* AuKRbAs [P21/m, No. 11]: rev-vdW-DF2 calculated band gap 0.95 eV
* BiCaSrSbO6 [R3, No. 146]: DD-RSH-CAM calculated band gap 4.47 eV
* MgMoN2 [P63/mmc], +4.5% biaxial strain in the (10-10) plane, other dimensions held: DD-r²SCANH calculated band gap 1.19 eV
* orthorhombic MgSiN2 [Pna21]: hybrid DFT (HSE06) calculated band gap 5.53 eV [lab value: band gap = 5.6 eV (wurtzite-type superstructure, orthorhombic, powder, X-ray absorption and emission spectroscopy)]